Simulation summary

We ran r2SCAN+U and HSE06 on dicalcium manganate (Ca$_2$MnO$_4$) (space group Cmce, orthorhombic) and found that its electronic part of the relative permittivity (ε$_{el}$) is 4.95, its ionic dielectric constant is 16.7, its refractive index is 2.23, its optical birefringence is 0.057, its R (below E$_g$) is 0.144 and its electronic polarizability volume is 10.9 Å³ per formula unit.
When AlCOSc (space group R$\bar{3}$m, rhombohedral) is calculated with r²SCAN, the electronic part of the relative permittivity (ε$_{el}$) is 7.82, the ionic dielectric constant is 14.0, the refractive index is 2.80, the optical birefringence is 0.296, the R (below E$_g$) is 0.224 and the electronic polarizability volume is 7.70 Å³ per formula unit.
When MnH10C8O12 (space group No. 2) is calculated with HSE, the electronic part of the relative permittivity (ε$_{el}$) is 2.85, the refractive index is 1.69, the optical birefringence is 0.406, the R (below E$_g$) is 0.065 and the electronic polarizability volume is 26.0 Å³ per formula unit.
When Ba2In2O5 (space group Ima2) is calculated with HSE, the electronic part of the relative permittivity (ε$_{el}$) is 3.87, the refractive index is 1.97, the optical birefringence is 0.071, the R (below E$_g$) is 0.106 and the electronic polarizability volume is 17.9 Å³ per formula unit.
When AlB$_2$Li$_3$O$_6$ (space group P$\bar{1}$, triclinic) is calculated with r²SCAN, the electronic part of the relative permittivity (ε$_{el}$) is 2.53, the ionic dielectric constant is 3.44, the refractive index is 1.59, the optical birefringence is 0.058, the R (below E$_g$) is 0.052 and the electronic polarizability volume is 9.20 Å³ per formula unit.
When the silver nickel fluoride Ag$_3$NiF$_7$ (space group C2/m, monoclinic) is calculated with PBEsol+U (remark: has imaginary modes), the electronic part of the relative permittivity (ε$_{el}$) is 18.3, the refractive index is 4.28, the optical birefringence is 4.746, the R (below E$_g$) is 0.386, the electronic polarizability volume is 30.2 Å³ per formula unit and the highest polar LO phonon frequency is 516 cm-1.
We ran HSE on the barium lanthanum tungsten oxide BaLa$_2$WO$_7$ (space group P2$_1$/c, monoclinic) and found that its electronic part of the relative permittivity (ε$_{el}$) is 4.30, its refractive index is 2.07, its optical birefringence is 0.037, its R (below E$_g$) is 0.122 and its electronic polarizability volume is 20.2 Å³ per formula unit.
When the barium platinum aluminum oxide Ba$_3$PtAl$_{10}$O$_{20}$ (space group C2/m, monoclinic) is calculated with r²SCAN, the electronic part of the relative permittivity (ε$_{el}$) is 3.19, the ionic dielectric constant is 6.72, the refractive index is 1.79, the optical birefringence is 0.047, the R (below E$_g$) is 0.080 and the electronic polarizability volume is 42.8 Å³ per formula unit.
When the gallium vanadium oxide GaV$_3$O$_9$ (space group C2/c, monoclinic) is calculated with r²SCAN, the electronic part of the relative permittivity (ε$_{el}$) is 3.82, the ionic dielectric constant is 5.85, the refractive index is 1.95, the optical birefringence is 0.043, the R (below E$_g$) is 0.104 and the electronic polarizability volume is 22.5 Å³ per formula unit.
We ran HSE on the barium strontium iridium oxide Ba$_2$SrIrO$_6$ (space group Fm$\bar{3}$m, cubic) and found that its electronic part of the relative permittivity (ε$_{el}$) is 4.73, its refractive index is 2.17, its optical birefringence is 0.000, its R (below E$_g$) is 0.137 and its electronic polarizability volume is 20.8 Å³ per formula unit.
We ran r2SCAN+U and HSE06 on the iron chromium vanadium oxide FeCrV$_2$O$_8$ (space group C2/m, monoclinic) and found that its electronic part of the relative permittivity (ε$_{el}$) is 4.77, its ionic dielectric constant is 7.57, its refractive index is 2.18, its optical birefringence is 0.010, its R (below E$_g$) is 0.138 and its electronic polarizability volume is 19.1 Å³ per formula unit.
We ran HSE on the magnesium mercury sulfide MgHgS$_2$ (space group P$\bar{4}$m2, tetragonal) and found that its electronic part of the relative permittivity (ε$_{el}$) is 5.29, its refractive index is 2.30, its optical birefringence is 0.063, its R (below E$_g$) is 0.155 and its electronic polarizability volume is 13.6 Å³ per formula unit.
When tetragonal germanium(IV) oxide is calculated with r²SCAN, the electronic part of the relative permittivity (ε$_{el}$) is 4.01, the ionic dielectric constant is 8.85, the refractive index is 2.00, the optical birefringence is 0.081, the R (below E$_g$) is 0.111 and the electronic polarizability volume is 3.34 Å³ per formula unit. As measured, GeO2 (P42/mnm) has an electronic permittivity of 4.1 (in the basal plane) and a refractive index of 2.05 (tetragonal, rutile). As measured, GeO2 (hexagonal, P3121) has a size of the birefringence of 0.04.
We ran HSE on yttrium oxytelluride (Y$_2$O$_2$Te) (space group I4/mmm, tetragonal) and found that its electronic part of the relative permittivity (ε$_{el}$) is 6.11, its refractive index is 2.47, its optical birefringence is 0.306, its R (below E$_g$) is 0.180 and its electronic polarizability volume is 14.4 Å³ per formula unit.
We ran HSE on the beryllium zinc tin arsenide BeZnSn$_2$As$_4$ (space group I$\bar{4}$2m, tetragonal) and found that its electronic part of the relative permittivity (ε$_{el}$) is 11.7, its refractive index is 3.42, its optical birefringence is 0.025, its R (below E$_g$) is 0.300 and its electronic polarizability volume is 35.4 Å³ per formula unit.
When FeH$_5$NO$_{10}$P$_3$ (space group C2/c, monoclinic) is calculated with r2SCAN+U and HSE06 (remark: has imaginary modes), the electronic part of the relative permittivity (ε$_{el}$) is 2.55, the refractive index is 1.60, the optical birefringence is 0.059, the R (below E$_g$) is 0.053, the electronic polarizability volume is 18.1 Å³ per formula unit and the highest polar LO phonon frequency is 3513 cm-1.
When the barium zirconium titanium oxide Ba$_3$Zr$_2$TiO$_9$ (space group P$\bar{3}$m1, trigonal) is calculated with HSE, the electronic part of the relative permittivity (ε$_{el}$) is 4.57, the refractive index is 2.14, the optical birefringence is 0.002, the R (below E$_g$) is 0.132 and the electronic polarizability volume is 27.5 Å³ per formula unit.
When the copper gallium chloride CuGaCl$_4$ (space group P$\bar{4}$2c, tetragonal) is calculated with r²SCAN, the electronic part of the relative permittivity (ε$_{el}$) is 3.17, the ionic dielectric constant is 1.82, the refractive index is 1.78, the optical birefringence is 0.069, the R (below E$_g$) is 0.079 and the electronic polarizability volume is 15.0 Å³ per formula unit.
We ran r2SCAN and r2SCAN+rVV10 on alpha-Cs3Sb2Cl9 (space group P-3m1) and found that its electronic part of the relative permittivity (ε$_{el}$) is 3.58, its ionic dielectric constant is 7.16, its refractive index is 1.89, its optical birefringence is 0.014, its R (below E$_g$) is 0.095 and its electronic polarizability volume is 49.6 Å³ per formula unit.
We ran r²SCAN on 1:2 ordered perovskite barium calcium tantalate and found that its electronic part of the relative permittivity (ε$_{el}$) is 4.21, its ionic dielectric constant is 41.0, its refractive index is 2.05, its optical birefringence is 0.031, its R (below E$_g$) is 0.119 and its electronic polarizability volume is 27.2 Å³ per formula unit.
We ran r2SCAN+U and HSE06 on Mn$_2$O$_6$SbV (space group P2$_1$/c, monoclinic) and found that its electronic part of the relative permittivity (ε$_{el}$) is 4.48, its ionic dielectric constant is 19.0, its refractive index is 2.12, its optical birefringence is 0.047, its R (below E$_g$) is 0.128 and its electronic polarizability volume is 13.9 Å³ per formula unit.
We ran HSE on CsF$_3$MoO$_2$ (space group Imma, orthorhombic) and found that its electronic part of the relative permittivity (ε$_{el}$) is 2.42, its refractive index is 1.56, its optical birefringence is 0.102, its R (below E$_g$) is 0.047 and its electronic polarizability volume is 9.87 Å³ per formula unit.
When the lanthanum yttrium iridium oxide LaYIrO$_6$ (space group P$\bar{3}$1c, trigonal) is calculated with HSE, the electronic part of the relative permittivity (ε$_{el}$) is 5.21, the refractive index is 2.28, the optical birefringence is 0.148, the R (below E$_g$) is 0.153 and the electronic polarizability volume is 18.5 Å³ per formula unit.
When OSeSrZn (space group P6$_3$mc, hexagonal) is calculated with HSE, the electronic part of the relative permittivity (ε$_{el}$) is 4.59, the refractive index is 2.14, the optical birefringence is 0.213, the R (below E$_g$) is 0.132 and the electronic polarizability volume is 10.7 Å³ per formula unit.
When As$_2$CaO$_6$ (space group P6$_3$/mcm, hexagonal) is calculated with HSE, the electronic part of the relative permittivity (ε$_{el}$) is 3.21, the refractive index is 1.79, the optical birefringence is 0.162, the R (below E$_g$) is 0.080 and the electronic polarizability volume is 10.5 Å³ per formula unit. When As2CaO6 (P-31m) is measured, the refractive index is 1.629 (at 589 nm, least principal value).
We ran HSE on Al$_2$F$_2$O$_8$P$_2$Sr (space group P2$_1$2$_1$2$_1$, orthorhombic) and found that its electronic part of the relative permittivity (ε$_{el}$) is 2.51, its refractive index is 1.58, its optical birefringence is 0.027, its R (below E$_g$) is 0.051 and its electronic polarizability volume is 13.7 Å³ per formula unit.
We ran r²SCAN on BrP$_7$Sr$_2$ (space group P2$_1$3, cubic) and found that its electronic part of the relative permittivity (ε$_{el}$) is 6.12, its ionic dielectric constant is 18.0, its refractive index is 2.47, its optical birefringence is 0.000, its R (below E$_g$) is 0.180 and its electronic polarizability volume is 36.4 Å³ per formula unit.
When CaGeO$_5$Zr (space group P$\bar{1}$, triclinic) is calculated with r²SCAN, the electronic part of the relative permittivity (ε$_{el}$) is 3.64, the ionic dielectric constant is 12.3, the refractive index is 1.91, the optical birefringence is 0.094, the R (below E$_g$) is 0.097 and the electronic polarizability volume is 11.9 Å³ per formula unit.
When B$_4$CO$_4$ (space group I$\bar{4}$, tetragonal) is calculated with HSE, the electronic part of the relative permittivity (ε$_{el}$) is 3.58, the refractive index is 1.89, the optical birefringence is 0.011, the R (below E$_g$) is 0.095 and the electronic polarizability volume is 6.61 Å³ per formula unit.
When the gallium aluminum phosphide GaAl$_3$P$_4$ (space group P$\bar{4}$3m, cubic) is calculated with HSE, the electronic part of the relative permittivity (ε$_{el}$) is 7.64, the refractive index is 2.76, the optical birefringence is 0.000, the R (below E$_g$) is 0.220 and the electronic polarizability volume is 27.0 Å³ per formula unit.
When CuFSrTe (space group P4/nmm, tetragonal) is calculated with r²SCAN (remark: has imaginary modes), the electronic part of the relative permittivity (ε$_{el}$) is 6.04, the ionic dielectric constant is 6.39, the refractive index is 2.46, the optical birefringence is 0.443, the R (below E$_g$) is 0.178 and the electronic polarizability volume is 12.4 Å³ per formula unit.
When TmMnO3 (space group Pnma) is calculated with r2SCAN+U and HSE06, the electronic part of the relative permittivity (ε$_{el}$) is 4.89, the ionic dielectric constant is 12.4, the refractive index is 2.21, the optical birefringence is 0.085, the R (below E$_g$) is 0.142 and the electronic polarizability volume is 7.42 Å³ per formula unit.